First-principles data

Calculations on Au3Cu5 (space group Cmmm, No. 65) with MACE-MPA-0 (machine-learned potential) yield a volume of 14 Å³/atom.

With SCAN, we obtain for ZrAl2 (space group P6/mmm, No. 191) a density of states within about 0.2 eV of the Fermi level of 0.368 states/eV per atom and a mean Fermi velocity of 6.631 10⁵ m/s.

With r2SCAN+rVV10, we obtain for CaPtP (space group I41md, No. 109) a formation energy of -1.3 eV/atom.

With HSE06, we obtain for AlBNP (space group Pmm2) (-2% biaxial strain in the (010) plane) (remark: without LO-TO splitting) a highest zone-center phonon of 855 cm-1.

With PET-OMat-S (machine-learned potential), we obtain for Y3PdAg2 (space group P4/mmm) a bulk modulus of 69 GPa.

Calculations on CoPdNi4 (space group Cmmm, No. 65) (+2.25% (001) biaxial strain) with BLYP yield a magnetic moment of 0.8 μB/atom.

With rSCAN, we obtain for MgAs2 (space group I4122) a volume of 24 Å³/atom.

With PET-OMAD-S (machine-learned potential), we obtain for K2Tl2SeS3 (space group Fmm2) a bulk modulus of 23 GPa.

With r2SCAN, we obtain for Pb3ZnSe2Te2 (space group R-3m, No. 166) a formation energy of -0.5 eV/atom.

Calculations on GaB3Sb2As2 (space group Cm, No. 8) (ε_[010] = +2%, uniaxial) with PBEsol yield a volume of 18 Å³/atom.

Calculations on VFe (space group P21/m) with PBEsol (remark: not the ground state) yield a volume of 11 Å³/atom. Experimentally, VFe (Pm-3m) has a volume of 12.32 Å³/atom (diffraction).

With r2SCAN, we obtain for CaLa2GeN (space group P4/mmm, No. 123) (lattice parameters set to CaLa2SnN values) a density of states within about 0.2 eV of the Fermi level of 0.451 states/eV per atom.

Calculations on Yb4Ag3PtSb4 (space group P-43m, No. 215) with PET-OMat-S (machine-learned potential) yield a transverse speed of sound in a polycrystal of 1.302 km/s and an elastic Debye temperature of 150.1 K.

Calculations on GaAl2P2As (space group P3m1, No. 156) (+2.25% (0001) biaxial strain) with HSE06 yield a computed smallest direct gap of 2.085 eV.

Calculations on LaAg2Al2 (space group I4/mmm, No. 139) (-0.75% (110) biaxial strain) with SCAN+rVV10 yield a volume of 21 Å³/atom.

With TPSS, we obtain for MoTa2W3 (space group Amm2) (remark: doubtful: it includes the strain energy of another functional's geometry) a formation energy of -0.1 eV/atom.

With PET-OMat-S (machine-learned potential), we obtain for ordered Sn0.1Ge0.1Si0.8 (space group Cm, No. 8) a formation energy of 0.1 eV/atom.

With r2SCAN, we obtain for Ac4N2Se3 (space group C2/m, No. 12) (remark: without LO-TO splitting) a highest zone-center phonon of 532 cm-1.

With r2SCAN, we obtain for ordered Cs0.25Rb0.25Li0.5Br0.5Cl0.5 (space group Amm2, No. 38) (remark: doubtful: the cell and its end members may not have kept one structure) an energy of mixing from CsRbLi2Br4 and CsRbLi2Cl4 in the Amm2 structure of 20.23 meV/atom.

Calculations on ordered AlAs0.5Sb0.5 (space group R-3m, No. 166) with PET-OMAD-S (machine-learned potential) (remark: without LO-TO splitting) yield a highest zone-center phonon of 280 cm-1.

With MS0, we obtain for In3Al2P2As3 (space group Imm2) a volume of 25 Å³/atom.

With MGGAC, we obtain for YLaAgCu (space group F-43m, No. 216) a density of states within about 0.2 eV of the Fermi level of 0.779 states/eV per atom.

With OFR2, we obtain for PbZn3S2Se2 (space group Cmm2, No. 35) an electron effective mass of 0.29 m_e.

Calculations on PbMnF6 (space group R-3m, No. 166) with PBEsol+SOC yield a magnetic moment of 0.4 μB/atom.